Relaxed structures from a DFT study of Fe on Ti's site in SrTiO3 (Pm-3m)

They can include metastable forms and reference structures, such as a clean host or a free molecule. Learned potentials proposed many of the starting structures, and made any amorphous part.

A periodic cell (FeO78Sr26Ti25, charge -1, atomic moments summing to 4.9 μB), relaxed in r2SCAN with forces of up to 0.11 eV/Å left:
130
Lattice="11.72 3.9067 0 0 11.72 -3.9067 3.9067 0 11.72" pbc="T T T"
O 2.095 7.798 -1.992
O 7.814 9.617 -1.985
Ti 1.941 9.795 -1.953
Ti 5.855 9.771 -1.954
Ti 9.766 9.765 -1.953
O 6.003 11.712 -1.986
O 11.721 13.521 -1.983
Ti 9.751 13.673 -1.954
O 5.721 7.809 -1.924
O 3.913 9.885 -1.925
O 11.718 9.895 -1.922
O 1.822 11.681 -1.929
O 9.628 11.711 -1.919
O 7.824 13.795 -1.924
Sr 0.006 0.011 0.004
O 1.922 1.924 -0.037
Sr 3.896 3.897 0.01
Sr 7.816 3.908 0.006
O 5.82 5.828 -0.003
O 1.979 5.899 -0.004
O 9.784 5.891 0.001
Sr 3.902 7.814 -0.002
Sr 7.819 7.813 0.001
Sr 11.733 7.801 0.008
O 1.926 9.727 0.002
O 9.734 9.739 0.003
O 5.891 9.795 -0.004
Sr 3.891 11.731 -0.009
Sr 7.806 11.721 -0.003
Sr 11.723 11.72 0
O 9.805 13.704 0.001
O 3.944 1.824 1.922
O 2.084 3.946 1.928
O 9.889 3.9 1.926
O 7.8 5.737 1.923
Ti 9.792 5.86 1.946
O 5.997 7.821 1.916
O 3.906 9.637 1.92
O 11.712 9.646 1.925
O 2.086 11.722 1.937
O 9.904 11.724 1.923
O 7.818 13.53 1.919
Fe 1.952 1.954 1.953
Ti 5.833 1.953 1.959
O 5.736 3.913 1.979
Ti 1.964 5.831 1.952
Ti 5.875 5.86 1.952
O 3.904 6.012 1.981
O 11.68 5.989 1.983
O 1.808 7.828 1.99
O 9.62 7.82 1.984
Ti 1.954 9.751 1.952
Ti 5.859 9.768 1.951
Ti 9.771 9.763 1.953
O 7.81 9.916 1.984
O 5.725 11.722 1.97
Ti 9.771 13.671 1.952
O 11.721 13.827 1.985
O 5.84 1.921 3.904
O 1.982 1.983 3.942
Sr 3.899 3.895 3.902
Sr 7.81 3.905 3.899
Sr 11.73 3.916 3.894
O 9.716 5.828 3.913
O 5.883 5.896 3.903
Sr 3.905 7.81 3.905
Sr 7.814 7.812 3.906
Sr 11.735 7.798 3.893
O 5.824 9.733 3.901
O 9.796 9.8 3.907
O 13.639 9.751 3.912
Sr 3.907 11.724 3.9
Sr 7.81 11.724 3.911
Sr 11.723 11.712 3.904
O 9.743 13.639 3.904
O 13.709 13.705 3.913
O 6.002 3.909 5.822
O 3.905 5.715 5.832
O 11.711 5.727 5.84
Ti 13.676 5.851 5.832
O 9.906 7.815 5.826
O 7.81 9.627 5.83
O 5.995 11.712 5.818
O 13.823 11.721 5.84
O 11.726 13.521 5.825
Ti 5.859 1.954 5.873
O 3.91 2.095 5.898
O 9.618 3.91 5.891
Ti 5.857 5.861 5.859
Ti 9.767 5.857 5.856
O 7.805 6.01 5.894
O 5.708 7.812 5.879
O 13.536 7.82 5.9
Ti 5.856 9.772 5.86
Ti 9.766 9.767 5.859
Ti 13.675 9.761 5.859
O 3.907 9.91 5.888
O 11.721 9.906 5.888
O 9.624 11.717 5.892
Ti 9.765 13.676 5.862
Ti 13.674 13.672 5.86
O 5.898 1.981 7.798
Sr 3.905 3.903 7.82
Sr 7.806 3.904 7.815
Sr 11.726 3.91 7.809
O 5.822 5.828 7.806
O 13.634 5.832 7.827
O 9.788 5.894 7.814
Sr 3.907 7.817 7.814
Sr 7.809 7.821 7.815
Sr 11.721 7.808 7.808
O 9.735 9.731 7.811
O 5.894 9.782 7.806
O 13.706 9.799 7.817
Sr 7.796 11.735 7.825
Sr 11.717 11.721 7.812
O 13.647 13.637 7.816
O 3.902 1.812 9.727
O 9.914 3.903 9.734
O 7.81 5.706 9.734
O 13.805 7.811 9.749
Ti 5.856 1.962 9.793
O 7.82 2.087 9.784
O 5.725 3.904 9.782
O 13.529 3.903 9.802
Ti 5.858 5.874 9.766
Ti 9.762 5.863 9.766
Ti 13.672 5.86 9.751
O 11.714 6.002 9.799
O 9.815 1.983 11.712

A periodic cell (FeO36Sr12Ti11, atomic moments summing to 3.9 μB), relaxed in r2SCAN with forces of up to 0.17 eV/Å left:
60
Lattice="3.9067 7.8133 3.9067 3.9067 3.9067 -7.8133 -3.9067 7.8133 -3.9067" pbc="T T T"
O 1.95 7.831 -9.761
O 0.002 9.795 -9.753
Ti 1.952 9.762 -9.753
O 1.941 11.78 -9.764
Fe 1.952 13.676 -9.766
O 1.949 13.673 -7.904
Sr 3.917 3.935 -7.785
Sr 0.006 7.809 -7.803
Sr 3.922 7.796 -7.791
O -1.95 9.749 -7.786
O 1.929 9.783 -7.807
Sr 0.018 11.744 -7.837
Ti 1.959 5.865 -5.865
O 3.825 5.875 -5.863
O 1.915 7.824 -5.864
O 3.921 9.733 -5.879
Ti -1.95 9.771 -5.878
Ti 1.956 9.764 -5.855
O 1.984 11.723 -5.879
O 0.013 13.646 -5.904
O 3.909 13.665 -5.917
O 1.976 15.615 -5.887
O -1.971 7.828 -5.834
O -0.011 9.794 -5.813
Ti 1.952 13.672 -5.841
O -1.966 5.872 -3.894
O 1.91 5.851 -3.9
Sr -0.013 7.83 -3.888
Sr 3.926 7.796 -3.924
O 2.004 9.78 -3.914
O 5.874 9.757 -3.917
Sr -0.021 11.699 -3.881
Sr 3.912 11.727 -3.894
O 1.955 13.69 -3.936
O 5.801 13.667 -3.917
O -1.949 9.766 -3.817
Ti 1.953 5.862 -1.961
O 3.939 9.748 -1.951
Ti 1.947 9.76 -1.957
Ti 5.853 9.772 -1.975
O -1.942 11.66 -1.958
O 1.993 11.73 -1.952
O 5.826 11.711 -1.951
O 0.006 13.646 -1.969
O 3.88 13.696 -1.954
O 0 1.959 -1.896
O 1.925 3.906 -1.934
O -0.011 5.897 -1.934
O 1.998 7.803 -1.947
O 0.084 9.754 -1.948
Ti 1.964 13.669 -1.929
O 1.976 5.845 -0.004
Sr -0.018 7.834 -0.03
Sr 3.905 7.813 -0.009
O 2.015 9.774 0.015
Sr -0.021 11.696 -0.029
Sr 3.91 11.723 -0.01
Ti 1.958 5.874 1.945
O 1.957 7.794 1.945
Ti 1.954 9.772 1.953

A periodic cell (FeO36Sr12Ti11, charge +1, net moment 3 μB), relaxed in HSE06 with forces of up to 0.16 eV/Å left:
60
Lattice="3.9067 7.8133 3.9067 3.9067 3.9067 -7.8133 -3.9067 7.8133 -3.9067" pbc="T T T"
O 1.954 7.833 -9.765
O 0.005 9.782 -9.764
O 1.948 15.537 -9.77
Ti 1.968 9.706 -9.745
Sr 3.86 11.755 -7.857
O 1.951 13.678 -7.906
Sr 3.86 15.569 -7.857
Sr -0.001 7.814 -7.803
O -1.958 9.756 -7.796
O 1.946 9.781 -7.818
Sr 0.042 11.765 -7.844
O 1.961 3.902 -5.862
O 0.014 5.852 -5.862
Ti 1.887 5.868 -5.856
O 3.993 5.852 -5.861
O -1.958 7.808 -5.85
O 1.967 7.806 -5.872
Ti -1.948 9.774 -5.932
Ti 1.949 9.766 -5.854
O 1.963 11.726 -5.874
O 3.911 13.674 -5.87
Ti 5.859 13.67 -5.86
O 1.957 15.631 -5.871
O -0.005 9.759 -5.848
O 3.91 9.754 -5.85
Ti 1.945 13.664 -5.788
Sr 0.008 3.906 -3.909
O -1.954 5.874 -3.904
O 1.967 5.854 -3.913
Sr 3.937 7.766 -3.948
Sr -3.863 7.869 -3.863
Sr -0.033 7.859 -3.866
O 1.939 9.772 -3.901
O 5.859 9.752 -3.91
Sr -0.044 11.674 -3.877
Sr 3.896 11.718 -3.904
O 1.957 13.682 -3.924
O 5.865 13.669 -3.912
O -1.951 9.762 -3.816
O -0.005 5.872 -1.965
Ti 1.954 5.859 -1.959
O 3.911 5.867 -1.966
O -1.948 7.906 -1.952
Fe -1.954 9.766 -1.953
O -0.084 9.774 -1.954
Ti 2.016 9.758 -1.958
O 3.893 9.774 -1.952
Ti 5.903 9.766 -2.004
O 1.945 11.725 -1.951
O -0.005 13.658 -1.957
O -0.005 1.951 -1.944
O 1.943 3.9 -1.941
O 1.94 7.82 -1.942
Ti 1.907 13.673 -1.902
Sr 0.044 3.869 0.042
O 1.96 5.845 0.004
Sr 3.906 7.811 -0.01
O 1.947 9.769 0.005
Ti 1.935 5.915 1.932
O 1.952 7.793 1.95

A periodic cell (FeO36Sr12Ti11, net moment 4 μB), relaxed in HSE06 with forces of up to 0.24 eV/Å left:
60
Lattice="3.9067 7.8133 3.9067 3.9067 3.9067 -7.8133 -3.9067 7.8133 -3.9067" pbc="T T T"
Ti 1.965 9.774 -9.749
O 1.947 13.679 -7.913
O 1.955 5.852 -7.797
Sr 0.011 7.81 -7.816
O -1.955 9.745 -7.787
O 1.949 9.721 -7.796
Sr 0.029 11.748 -7.839
Sr 3.889 11.743 -7.828
O 0.021 5.846 -5.856
O 3.98 5.848 -5.859
Ti 1.917 5.863 -5.858
O 5.855 7.932 -5.861
Ti -1.951 9.768 -5.911
Ti 1.951 9.766 -5.856
O 3.89 9.816 -5.854
O 1.925 11.736 -5.883
O 3.888 13.675 -5.875
Ti 5.858 13.672 -5.86
O 1.934 15.63 -5.89
O 5.858 15.592 -5.856
O 3.888 17.538 -5.854
O 1.972 3.9 -5.835
O -1.935 7.809 -5.831
O 1.976 7.799 -5.837
O -0.001 9.748 -5.847
Ti 1.948 13.67 -5.809
O 1.964 5.844 -3.906
Sr -0.025 7.841 -3.879
Sr 3.929 7.784 -3.936
O 1.942 9.781 -3.908
O 5.86 9.813 -3.891
Sr -0.032 11.69 -3.882
Sr 3.91 11.721 -3.912
O 1.953 13.694 -3.934
O -1.948 9.76 -3.808
O 0.016 5.81 -1.96
Ti 1.954 5.858 -1.957
O 3.908 5.877 -1.968
O -1.947 7.694 -1.952
O 1.93 7.827 -1.978
Fe -1.954 9.766 -1.954
O -0.073 9.777 -1.956
Ti 1.987 9.762 -1.956
O 3.885 9.779 -1.959
Ti 5.89 9.767 -1.996
O 1.934 11.726 -1.98
O 0.018 13.714 -1.96
O 0.018 1.952 -1.939
O 1.98 3.89 -1.931
Ti 1.92 13.672 -1.91
Sr 0.017 0.034 0.018
Sr 0.016 3.883 0.017
O 1.958 5.904 -0.018
Sr 3.894 7.815 0.002
O 1.951 9.773 -0.017
Sr -0.018 11.684 -0.017
Sr 3.9 11.717 0.005
O 1.953 13.626 -0.016
Ti 1.938 5.851 1.935
O 1.955 7.846 1.95

A periodic cell (FeO36Sr12Ti11, charge -1, net moment 5 μB), relaxed in HSE06 with forces of up to 0.16 eV/Å left:
60
Lattice="3.9067 7.8133 3.9067 3.9067 3.9067 -7.8133 -3.9067 7.8133 -3.9067" pbc="T T T"
Sr 0.009 11.729 -11.709
Sr 3.916 7.801 -7.802
O 1.965 9.756 -7.807
Sr 0.006 11.728 -7.83
O 1.943 13.667 -7.76
O -0.009 5.871 -5.853
Ti 1.971 5.861 -5.856
O 3.855 5.854 -5.865
O 1.95 7.818 -5.862
O 5.852 7.867 -5.856
O 0.004 9.761 -5.881
Ti 1.956 9.767 -5.862
O 3.901 9.787 -5.856
Ti 5.864 9.753 -5.855
Ti 1.95 13.671 -5.879
O 3.907 13.663 -5.857
O 1.953 15.627 -5.852
O 5.853 15.613 -5.859
O 3.903 17.573 -5.853
Ti -1.952 9.768 -5.842
O 1.936 11.714 -5.847
O -1.944 9.772 -3.961
O 1.951 5.865 -3.902
Sr -0.011 7.821 -3.895
Sr 3.915 7.805 -3.918
O 1.954 9.761 -3.912
O 5.866 9.781 -3.904
Sr -0.009 11.711 -3.891
Sr 3.908 11.72 -3.907
O 1.959 13.671 -3.895
O 5.846 13.673 -3.908
Sr 3.905 15.624 -3.912
O -0.001 1.961 -1.957
O 1.969 3.911 -1.966
O 0.005 5.838 -1.959
Ti -1.959 5.872 -1.959
Ti 1.949 5.859 -1.952
O -1.947 7.759 -1.958
O 1.955 7.807 -1.953
Fe -1.954 9.766 -1.954
Ti 1.933 9.764 -1.958
O 3.914 9.755 -1.961
O 1.97 11.72 -1.958
O 0.002 13.68 -1.961
Ti 1.962 13.673 -1.965
O 1.953 15.625 -1.962
O 3.902 5.864 -1.933
O 0.05 9.771 -1.949
Ti 5.849 9.765 -1.942
O 5.842 11.718 -1.949
O 1.941 5.87 -0.006
Sr -0.011 7.824 -0.013
Sr 3.906 7.814 0.004
O 1.965 9.766 0.001
O 5.853 9.768 -0.012
Sr -0.011 11.709 -0.012
Sr 3.905 11.718 -0.001
O 1.946 13.657 -0.003
O 1.959 7.825 1.952
Ti 1.953 9.766 1.953

A periodic cell (FeO36Sr12Ti11, charge +2), relaxed in HSE06 with forces of up to 0.12 eV/Å left:
60
Lattice="3.9067 7.8133 3.9067 3.9067 3.9067 -7.8133 -3.9067 7.8133 -3.9067" pbc="T T T"
O 0.048 9.796 -9.761
O 1.921 11.842 -9.765
Fe 1.761 13.683 -9.756
O 1.923 15.497 -9.761
Ti 1.897 9.713 -9.728
O 2.028 13.662 -8.032
O 1.981 5.861 -7.802
O -1.932 9.75 -7.795
O 1.96 9.774 -7.824
Sr -0.013 11.717 -7.806
Sr 3.837 11.731 -7.848
Sr 3.833 15.594 -7.832
Ti -1.983 9.754 -5.989
O 1.998 3.918 -5.877
O 0.006 5.874 -5.877
Ti 1.797 5.86 -5.874
O 1.993 7.807 -5.867
O 3.951 9.741 -5.882
Ti 5.808 9.833 -5.904
O 2.006 11.733 -5.905
O 0.066 13.672 -5.949
O 3.948 13.669 -5.881
Ti 5.819 13.676 -5.866
O 2.016 15.612 -5.912
O 3.998 5.87 -5.849
O -1.943 7.822 -5.818
O 0.014 9.762 -5.819
Ti 1.911 9.755 -5.827
Ti 1.924 13.666 -5.735
O 1.977 5.837 -3.923
O -1.934 5.873 -3.906
Sr -0.063 7.844 -3.858
Sr 3.862 7.832 -3.892
O 2.002 9.782 -3.919
O 5.882 9.756 -3.924
Sr -0.064 11.684 -3.879
Sr 3.858 11.698 -3.906
Sr 7.789 11.721 -3.908
O 1.947 13.688 -3.928
Sr 3.886 15.631 -3.91
O -1.87 9.765 -3.664
O -1.929 3.928 -1.95
O 0.027 5.905 -1.956
Ti 1.913 5.86 -1.986
O 3.972 9.773 -1.958
Ti 5.809 9.768 -2.039
O 0.053 1.959 -1.861
O 1.979 3.89 -1.915
O 2.01 7.81 -1.949
O 0.068 9.774 -1.937
Ti 1.876 9.764 -1.939
O 2.009 11.738 -1.945
O 0.007 13.624 -1.941
Ti 1.862 13.656 -1.868
Sr -0.018 3.925 -0.018
O 2.011 5.84 -0.004
Sr 3.861 7.817 -0.032
O 2.038 9.768 0.025
Sr 3.872 11.712 -0.001
O 1.985 7.79 1.948

A periodic cell (FeO36Sr12Ti11, charge +2, net moment 4 μB), relaxed in HSE06 with forces of up to 0.12 eV/Å left:
60
Lattice="3.9067 7.8133 3.9067 3.9067 3.9067 -7.8133 -3.9067 7.8133 -3.9067" pbc="T T T"
O 0.04 9.801 -9.776
O 1.965 7.834 -9.75
Ti 1.897 9.691 -9.742
Fe 1.915 13.676 -9.694
O 1.996 13.672 -7.922
O 1.995 5.862 -7.808
Sr 3.865 7.816 -7.796
O -1.935 9.762 -7.802
O 1.962 9.823 -7.838
Sr -0.014 11.743 -7.829
Sr 3.854 11.735 -7.832
Sr 3.854 15.593 -7.825
Ti -2.002 9.762 -5.992
O 1.99 3.909 -5.883
Ti 1.834 5.848 -5.879
O 0.027 5.869 -5.872
O 1.994 7.808 -5.873
O 3.944 9.744 -5.872
Ti 5.794 9.846 -5.909
O 1.995 11.734 -5.862
O 0.042 13.675 -5.881
O 3.946 13.675 -5.866
Ti 5.815 13.674 -5.867
O 2 15.625 -5.874
O 4.053 5.855 -5.805
O -1.937 7.837 -5.782
O 0.023 9.761 -5.841
Ti 1.896 9.769 -5.841
Ti 1.902 13.674 -5.761
O 1.97 5.83 -3.904
O -1.924 5.857 -3.902
Sr 0.005 7.8 -3.897
Sr 3.867 7.792 -3.921
O 5.879 9.709 -3.929
O 1.967 9.768 -3.909
Sr -0.008 11.726 -3.905
Sr 3.848 11.706 -3.9
Sr 7.768 11.732 -3.887
O 1.959 13.705 -3.915
Sr 3.872 15.623 -3.902
O -1.932 9.755 -3.753
Ti 1.901 5.852 -1.973
O 1.981 7.814 -1.951
O -1.908 7.957 -2.042
O 3.938 9.774 -1.958
Ti 5.804 9.752 -2.044
O -1.918 11.576 -2.043
O 1.982 11.734 -1.956
O 0.027 1.958 -1.933
O 1.977 3.879 -1.871
O 0.027 5.88 -1.949
O 0.016 9.775 -1.926
Ti 1.887 9.756 -1.949
O 0.015 13.653 -1.937
Ti 1.861 13.663 -1.878
O 1.993 5.861 0.014
Sr 3.855 7.824 -0.041
O 1.991 9.77 0.014
Sr 3.864 11.704 -0.028
O 1.97 7.795 1.962

A periodic cell (FeO36Sr12Ti11, charge +2, net moment 4 μB), relaxed in HSE06 with forces of up to 0.17 eV/Å left:
60
Lattice="3.9067 7.8133 3.9067 3.9067 3.9067 -7.8133 -3.9067 7.8133 -3.9067" pbc="T T T"
O -0.004 9.78 -9.772
Ti 1.986 9.691 -9.724
O 1.961 11.839 -9.702
O 1.954 15.476 -9.646
O 1.948 13.747 -7.959
Sr -0.012 11.733 -7.851
Sr 3.933 3.962 -7.78
Sr 0.004 7.806 -7.786
Sr 3.927 7.768 -7.783
O 1.945 9.765 -7.828
Ti -1.959 9.766 -5.961
O 1.964 11.757 -5.959
O 3.991 5.835 -5.9
O 0.032 5.859 -5.858
Ti 1.889 5.865 -5.864
O 1.971 7.815 -5.872
O -0.005 9.771 -5.854
Ti 1.936 9.77 -5.856
O 3.919 9.754 -5.858
Ti 5.825 9.851 -5.877
O 0.007 13.675 -5.87
O 3.911 13.683 -5.879
Ti 5.854 13.677 -5.859
O 1.953 15.618 -5.904
O -1.954 7.814 -5.846
Ti 1.949 13.683 -5.726
O -1.949 5.902 -3.893
O 1.974 5.851 -3.911
Sr -0.011 7.845 -3.881
Sr 3.867 7.807 -3.925
O 1.946 9.8 -3.92
O 5.859 9.763 -3.911
Sr -0.025 11.678 -3.88
Sr 3.888 11.729 -3.88
O 1.959 13.679 -3.915
O 5.856 13.67 -3.921
O 1.942 17.553 -3.888
O -1.945 9.769 -3.798
O -1.95 3.932 -1.959
O 1.941 3.893 -1.952
Ti 1.966 5.844 -1.97
Fe -1.953 9.737 -2.022
O -0.073 9.758 -1.981
Ti 2.004 9.763 -1.951
O 3.876 9.764 -1.962
Ti 5.919 9.768 -2.033
O 5.858 11.708 -1.962
O -0.006 1.944 -1.938
O -0.007 5.878 -1.949
O 1.944 7.806 -1.933
O 1.949 11.733 -1.932
O 0.002 13.653 -1.937
Ti 1.885 13.681 -1.863
O 1.967 5.781 0.033
Sr 0.009 7.826 -0.039
Sr 3.894 7.824 -0.018
O 1.945 9.768 0.004
Sr 0.019 11.687 -0.019
Sr 3.918 11.712 -0.02
O 1.953 7.79 1.943

A periodic cell (FeO36Sr12Ti11, charge -2), relaxed in HSE06 with forces of up to 0.11 eV/Å left:
60
Lattice="3.9067 7.8133 3.9067 3.9067 3.9067 -7.8133 -3.9067 7.8133 -3.9067" pbc="T T T"
Sr 0.016 11.718 -11.696
O -0.004 9.862 -9.787
Fe 1.956 13.662 -9.759
Sr 3.925 7.784 -7.783
O 1.929 9.857 -7.794
Sr 0.026 11.715 -7.835
O 1.973 13.559 -7.762
Sr 3.893 15.606 -7.824
O 2.067 7.81 -5.959
O 2.076 15.615 -5.953
O -0.012 5.976 -5.876
Ti 1.958 9.752 -5.862
O 3.901 9.89 -5.888
Ti 1.95 13.649 -5.927
Ti 5.862 13.662 -5.853
O 3.864 5.747 -5.821
Ti 2.027 5.842 -5.844
O 5.761 7.853 -5.756
O 0.009 9.634 -5.832
Ti 5.87 9.699 -5.831
Ti -1.948 9.768 -5.778
O 3.908 13.532 -5.822
O 1.824 11.703 -5.728
O 5.741 15.598 -5.743
O 1.912 5.971 -3.891
Sr -0.021 7.821 -3.887
Sr 3.932 7.782 -3.912
O 2 9.635 -3.905
O -1.968 9.859 -3.942
O 5.834 9.878 -3.896
Sr -0.022 11.702 -3.871
Sr 3.921 11.706 -3.902
O 5.882 13.549 -3.897
O 1.927 13.773 -3.888
Sr 3.913 15.614 -3.907
O 1.986 17.459 -3.909
O 2.089 3.904 -2.069
O 2.081 11.708 -2.062
O 0.005 2.073 -1.976
Ti -1.961 5.905 -1.969
O 3.903 5.972 -1.964
O -1.85 7.751 -2.042
Ti 1.884 9.761 -1.956
O 0.048 9.858 -1.977
Ti 1.986 13.672 -1.984
O 0.011 5.714 -1.908
Ti 1.951 5.851 -1.938
O 3.924 9.628 -1.919
Ti 5.83 9.744 -1.909
O 0.009 13.556 -1.917
O 1.846 7.796 -1.837
O 5.738 11.711 -1.827
O 1.837 15.617 -1.843
O 1.984 5.748 -0.003
Sr -0.015 7.819 -0.016
Sr 3.905 7.803 0.017
O 1.936 9.87 0.008
Sr 3.897 11.711 0.01
O 1.985 13.54 0.006
O 2.077 7.82 1.853

A periodic cell (FeO36Sr12Ti11, charge -2, net moment 4 μB), relaxed in HSE06:
60
Lattice="3.9067 7.8133 3.9067 3.9067 3.9067 -7.8133 -3.9067 7.8133 -3.9067" pbc="T T T"
Sr 0.018 11.716 -11.698
O 0.002 9.858 -9.787
Fe 1.956 13.662 -9.759
Sr 3.923 7.789 -7.783
O 1.932 9.852 -7.789
Sr 0.013 11.697 -7.816
Sr 3.891 15.609 -7.822
O 1.968 13.522 -7.705
O 2.073 7.811 -5.955
O 2.075 15.618 -5.96
O -0.023 5.991 -5.873
Ti 1.964 9.756 -5.862
O 3.894 9.926 -5.894
Ti 1.95 13.649 -5.891
Ti 5.861 13.663 -5.853
O 3.82 5.712 -5.798
Ti 1.992 5.837 -5.843
O 0.013 9.632 -5.848
Ti 5.866 9.732 -5.829
Ti -1.948 9.767 -5.814
O 3.907 13.533 -5.809
O 5.72 7.922 -5.722
O 1.813 11.699 -5.699
O 5.737 15.581 -5.736
O -1.962 9.897 -4
O 1.897 5.982 -3.891
Sr 0 7.816 -3.909
Sr 3.91 7.788 -3.89
O 2.016 9.623 -3.905
O 5.838 9.916 -3.894
Sr -0.009 11.72 -3.89
Sr 3.919 11.711 -3.904
O 5.883 13.548 -3.894
O 1.921 13.778 -3.869
Sr 3.913 15.612 -3.908
O 1.992 17.454 -3.928
O 2.1 3.906 -2.097
O -1.809 7.683 -2.076
O 2.104 11.709 -2.072
O 0.005 2.072 -1.989
Ti -1.956 5.872 -1.97
Ti 1.919 9.765 -1.958
O 0.092 9.893 -1.998
Ti 1.978 13.669 -1.97
O 0.019 5.679 -1.903
Ti 1.946 5.847 -1.938
O 3.9 5.973 -1.949
O 3.935 9.614 -1.923
Ti 5.839 9.746 -1.922
O 0.005 13.56 -1.917
O 1.839 7.795 -1.842
O 5.715 11.709 -1.818
O 1.837 15.614 -1.837
O 1.98 5.754 -0.007
Sr -0.013 7.814 -0.017
Sr 3.905 7.804 0.016
O 1.934 9.871 0.004
Sr 3.899 11.706 0.013
O 1.98 13.502 0.005
O 2.081 7.838 1.846

A periodic cell (FeO36Sr12Ti11, net moment 2 μB), relaxed in HSE06 with forces of up to 0.14 eV/Å left:
60
Lattice="3.9067 7.8133 3.9067 3.9067 3.9067 -7.8133 -3.9067 7.8133 -3.9067" pbc="T T T"
O 1.95 7.823 -9.764
Ti 1.95 9.779 -9.758
O 1.952 13.677 -7.918
Sr 0.012 7.814 -7.813
O -1.96 9.752 -7.792
O 1.945 9.768 -7.808
Sr 3.877 11.747 -7.838
Sr 0.037 11.755 -7.845
Sr 3.877 15.594 -7.839
O 0.008 5.86 -5.862
Ti 1.967 5.866 -5.855
O 3.927 5.851 -5.866
O 1.955 7.814 -5.858
Ti -1.949 9.771 -5.893
Ti 1.958 9.765 -5.859
O 3.904 9.769 -5.864
O 1.953 11.731 -5.881
O 0.009 13.675 -5.883
O 3.902 13.674 -5.885
Ti 5.858 13.671 -5.86
O 1.953 15.621 -5.884
O 3.898 17.58 -5.855
O -1.954 7.818 -5.838
O -0.009 9.763 -5.838
Ti 1.946 13.668 -5.826
O 1.954 5.848 -3.906
Sr -3.878 7.844 -3.881
Sr -0.033 7.842 -3.878
Sr 3.937 7.783 -3.936
O 1.951 9.777 -3.908
O 5.862 9.766 -3.909
Sr -0.038 11.683 -3.876
Sr 3.912 11.713 -3.904
O 1.958 13.687 -3.93
O 5.847 13.668 -3.908
O -1.954 9.763 -3.804
O 0.002 5.857 -1.95
Ti 1.945 5.86 -1.954
O -1.951 7.835 -1.952
O 1.95 7.812 -1.957
Fe -1.954 9.766 -1.954
Ti 1.937 9.76 -1.958
O 3.899 9.766 -1.952
Ti 5.859 9.767 -1.976
O -1.956 11.698 -1.956
O 1.96 11.729 -1.958
O 5.853 11.71 -1.95
O 0.008 13.671 -1.96
O 0.004 1.952 -1.93
O 1.953 3.895 -1.933
O -0.021 9.775 -1.949
Ti 1.952 13.671 -1.93
Sr 0.027 3.878 0.024
O 1.961 5.858 -0.006
Sr 3.892 7.811 0
O 1.965 9.771 0
Sr 3.899 11.725 -0.002
O 1.95 13.672 0.001
Ti 1.954 5.844 1.945
O 1.955 7.804 1.95

A periodic cell (FeO36Sr12Ti11, net moment 4 μB), relaxed in HSE06 with forces of up to 0.15 eV/Å left:
60
Lattice="3.9067 7.8133 3.9067 3.9067 3.9067 -7.8133 -3.9067 7.8133 -3.9067" pbc="T T T"
O 1.952 11.677 -9.763
Ti 1.948 9.776 -9.743
O 1.945 13.677 -7.962
Sr 0.015 7.807 -7.812
O -1.952 9.744 -7.777
O 1.932 9.741 -7.799
Sr 0.021 11.746 -7.837
Sr 3.891 11.738 -7.821
Sr 3.89 15.598 -7.823
Ti 1.96 5.861 -5.858
O 3.867 5.857 -5.864
Ti -1.948 9.766 -5.928
Ti 1.961 9.763 -5.851
O 3.906 9.781 -5.876
O 1.945 11.736 -5.9
O 0.009 13.67 -5.904
O 3.894 13.669 -5.914
Ti 5.858 13.672 -5.86
O 1.949 15.62 -5.905
O 5.855 15.619 -5.854
O -1.949 7.819 -5.816
O 1.948 7.815 -5.844
O -0.009 9.769 -5.816
Ti 1.946 13.673 -5.792
O 3.897 17.57 -5.848
O 1.926 5.841 -3.898
Sr -0.017 7.83 -3.891
Sr 3.921 7.795 -3.922
O 1.98 9.785 -3.916
O 5.867 9.795 -3.904
Sr -0.024 11.692 -3.883
Sr 3.915 11.718 -3.9
O 1.951 13.695 -3.944
O 5.817 13.667 -3.909
O -1.947 9.762 -3.76
Ti 1.942 5.862 -1.962
O 1.958 7.811 -1.971
Fe -1.955 9.765 -1.954
O 0.038 9.769 -1.95
Ti 1.943 9.764 -1.955
O 3.922 9.757 -1.953
Ti 5.86 9.77 -2.006
O 1.966 11.732 -1.973
O 0.009 13.683 -1.966
O 3.891 13.682 -1.955
O 0.012 1.957 -1.901
O 1.961 3.89 -1.914
O 0 5.845 -1.938
O 5.847 11.707 -1.935
Ti 1.951 13.668 -1.9
Sr 0.014 0.027 0.01
Sr 0.013 3.887 0.008
O 1.974 5.885 -0.015
Sr 3.889 7.818 -0.001
O 1.995 9.772 0.001
Sr 3.896 11.72 -0.007
O 1.946 13.644 -0.004
O 1.954 3.949 1.948
Ti 1.955 5.848 1.93
O 1.958 7.822 1.946
